Simulation summary

crystal; space group; measured; method; average volume per atom [Å^3/atom]
Sr4Hf2ZrNbO12; I4/mmm; -; DFT (PBE); 14.1
LuOF; R-3m; -; SevenNet-l3i5 (machine-learned potential); 12.4
zinc-blende GaN; F-43m; GaN (P63mc): volume 11.52 Å³/atom (diffraction); SevenNet-0+D3(BJ) (machine-learned potential); 11.5
KNaPbP2; P-4m2; -; PET-MAD-S 1.6 (machine-learned potential); 32.2
Ta3Sb; Pm-3n; volume 18.24 Å³/atom (diffraction); SevenNet-0 (machine-learned potential); 18.6
Hg6MgZnS6Se2; Cm; -; DFT-LDA; 24.5
Pb4CdSTe4; R3m; -; r2SCAN meta-GGA; 31.7
In4GaAlAs5P; Cm; -; DFT (PBE); 27.0
Bi2Te3; R-3m; volume 33.87 Å³/atom (diffraction); MACE-MPA-0+D3(BJ) (machine-learned potential); 33.9
orthorhombic LaTiO3; Pnma; volume 12.52 Å³/atom (diffraction); SevenNet-l3i5 (machine-learned potential); 12.5
Y2SSe2; P-6m2; -; DFT (PBE); 29.9
theta-Al2O3; C2/m; volume 9.37 Å³/atom (diffraction); DFT (PBE); 9.6
MgCdZn2O4; Amm2; -; PBE+D3; 13.8
Pb3Sn2S5; C2/m; -; DFT-LDA; 23.9
α-cristobalite GeO2; P41212; GeO2 (P42/mnm): volume 9.26 Å³/atom (diffraction); DFT (PBEsol); 14.9
Ta5NbN3; Cm; -; MACE-MPA-0 (machine-learned potential); 13.6